Pd$_3$S (space group Cmcm, no. 63) / r2SCAN meta-GGA / E$_f$: -0.29 eV per atom
TaVNi$_6$ (space group Cmmm, no. 65) / HSE06 hybrid DFT / DOS within ~0.4 eV of E$_F$: 0.349 states/eV per atom / G$_{VRH}$: 104.0 GPa / Hill-averaged Young's modulus: 272.7 GPa / highest Gamma-point phonon wavenumber of the calculated cell: 287.2 1/cm / energy of mixing ΔE$_{mix}$ (reference states: TaNi$_3$ and VNi$_3$, both in space group I4/mmm): 14.11 meV atom⁻¹ / Hill-averaged Poisson ratio: 0.311
As$_2$Te$_5$ (space group Fdd2, no. 43) / SCAN+rVV10 / volume: 38.5 A^3/atom
Zr$_2$Al (space group I4/mmm, no. 139) / revTPSS / DOS within ~0.2 eV of E$_F$: 0.829 states/eV per atom / mean magnitude of the group velocity on the Fermi surface: 3.734 10⁵ m/s
CaMg$_2$Sb$_2$ (space group P$\bar{3}$m1, no. 164), at 6 GPa / DFT-LDA (remark: without LO-TO splitting) / highest Γ-point phonon frequency: 280 1/cm
Sr2PtZn (space group R3m) / optB86b-vdW / DOS within ~0.2 eV of E$_F$: 0.573 states/eV per atom / mean magnitude of the group velocity on the Fermi surface: 4.842 10⁵ m/s
wurtz-stannite Cu$_2$CdSiS$_4$, at 10 GPa / DFT (PBEsol) (remark: without LO-TO splitting) / highest Γ-point phonon frequency: 573 1/cm
Ti5Cu3 (space group P4/mmm) / r2SCAN meta-GGA / volume: 14.9 A^3/atom
CsRbBr$_2$ (space group P$\bar{3}$m1, no. 164), 2 + 2 superlattice / r2SCAN meta-GGA / static relative permittivity: 5.0
zircon-type yttrium vanadate / r2SCAN+D3(BJ) / volume: 13.2 A^3/atom; vs experiment: volume 13.28 Å³/atom (diffraction)
VNb$_4$ (space group R$\bar{3}$m, no. 166) / r2SCAN+SOC / volume: 17.1 A^3/atom
monoclinic KRb₃AuICl₂ (space group Pm) / r2SCAN meta-GGA / highest Gamma-point phonon wavenumber of the calculated cell: 130.9 1/cm / energy of mixing ΔE$_{mix}$ (reference states: Rb$_4$AuICl$_2$ and K$_4$AuICl$_2$, both in space group P2/m): 1.428 meV atom⁻¹
Na$_3$H$_2$F (space group P$\bar{3}$m1, no. 164) / TASK / CBM effective mass: 0.58 m_e
SnGe$_3$ (space group R3m, no. 160), +0.5% biaxial strain in the (0001) plane / r2SCAN meta-GGA / volume: 26.0 A^3/atom
Li$_2$AgBiS$_4$ (space group I$\bar{4}$2m, no. 121) / optB88-vdW / direction-averaged hole mass m$_h$ (harmonic mean): 0.401 m_e
zirconium monosilicide (ZrSi) (space group Pm$\bar{3}$m, no. 221) / DFT-LDA / E$_f$: -0.43 eV per atom; vs experiment: ZrSi (phase not stated): formation enthalpy -155 kJ/mol (298 K)